Simulation summary

| Crystal | Symmetry | Theory | Remark | Result | experimental value |
|---|---|---|---|---|---|
| Fe₂TiO₅ | No. 63 | r²SCAN+U | - | rigidity modulus 72.7 GPa; Young's modulus (Y) 193 GPa | - |
| alpha-MgCl₂ | - | vdW-DF-cx | - | formation enthalpy -2.05 eV/atom | formation enthalpy -641.83 kJ/mol, or -2.2174 eV/atom (298 K) |
| GdBeGa | No. 194 | DFT (r2SCAN) | - | B_0 80 GPa | - |
| TiV2Ni7 | C2/m | DFT (r2SCAN) | - | volume 11.3 A^3/atom | - |
| Y₂Co₇ | No. 166 | DFT (r2SCAN) | - | magnetic moment 1.14 Bohr magnetons per atom | Y2Co7 (phase not stated): saturation moment per atom 0.822 μB |
| ZrPdP | No. 189 | DFT (r2SCAN) | - | B_0 166 GPa | - |
| TlF | P63/mmc | r²SCANh | - | magnetic moment 0.00 Bohr magnetons per atom | - |
| ZrCu₂Si₂ | No. 139 | DFT (r2SCAN) | - | B_0 155 GPa | - |
| Ce₃In | No. 221 | DFT (r2SCAN) | - | formation enthalpy -0.34 eV/atom | - |
| BaCaMn₂O₆ | No. 20 | DFT-PBEsol | - | formation enthalpy -2.35 eV/atom | - |
| Na₆Si₂O₇ | No. 1 | hybrid DFT (HSE06) | - | calculated minimum direct band gap 4.76 eV | - |
| CaY4Si3O13 | P63 | DFT (r2SCAN) | - | formation enthalpy -3.58 eV/atom | - |
| Nb7Ni6 | R-3m | DFT (r2SCAN) | - | largest local moment 0.19 μ_B; magnetisation μ_0M 0.08 T; magnitude of the spin polarization at the Fermi level 20 %; magnetic energy difference ΔE = E_other − E_FM (lowest-energy other order) 1 meV per magnetic atom | - |
| CsRbMgFeF₆ | No. 119 | DFT (r2SCAN) | - | largest local moment 3.43 μ_B; magnetisation μ_0M 0.00 T; magnetic energy difference ΔE = E_other − E_FM (lowest-energy other order) -1 meV per magnetic atom | - |
| InVCl₂F₂ | No. 123 | r²SCAN linear response, Monte Carlo | - | linear-response Néel temperature T_N 44 K | - |
| Ba₆Cr₅SiO₁₆ | No. 146 | DFT (r2SCAN) | - | formation enthalpy -2.80 eV/atom | - |
| Pd₂IrSb | No. 216 | DFT (r2SCAN) | - | formation enthalpy -0.12 eV/atom | - |
| chalcopyrite ZnGeP₂ | - | DFT (r2SCAN) | - | crystal density 4.17 g/cm3; energy above the convex hull of competing phases -42 meV/atom; cohesive energy E_c 3.32 eV/atom | density 4.17 g/cm³ (chalcopyrite) |
| hexagonal Ge2Sb2Te5 | P-3m1 | rev-vdW-DF2 | - | formation enthalpy -0.09 eV/atom | formation enthalpy -96.16 kJ/mol (layered tetradymite-like, 298 K, silver-saturated, extrapolated from 455-505 K, EMF of galvanic cells) |
| LiNbO₃ | No. 67 | DFT (r2SCAN) | - | volume 18.5 A^3/atom | LiNbO3 (R3c): volume 10.62 Å³/atom (293 K, diffraction) |
| LiCu₃HfSe₄ | No. 215 | DFT-PBE | - | volume 22.2 A^3/atom | - |
| Na₂Mn₉O₁₈ | No. 55 | r²SCAN+U | the magnetic order is undecided | magnetic moment 1.00 Bohr magnetons per atom | - |
| Rb₄HgAs₂ | No. 166 | r²SCAN+rVV10 | - | B_0 16 GPa | - |
| PoTe₂ | No. 164 | vdW-DF-cx | - | calculated smallest direct bandgap minus fundamental bandgap of an isolated layer 0.06 eV; single-layer E_vac − E_VBM (E_vac − E_F for a metal) 5.47 eV; vacuum potential step across an isolated monolayer 0.00 eV; calculated bulk-to-monolayer band-gap widening 1.00 eV; net sheet magnetisation of a free-standing layer 0 μB per nm² | - |